Simulation summary

Q: What does LDA give for the (001) surface of rock-salt RbCl [Fm-3m] (13.1 Å film)?
A: The electron affinity χ is 1.68 eV.
Experimentally, RbCl (Fm-3m) has an electron affinity of 0.5 eV (film, photoelectric yield with synchrotron radiation).

Q: What does revPBE give for the (001) surface of CdSb [Pbca] (17.1 Å film)?
A: The electron affinity χ is 3.82 eV.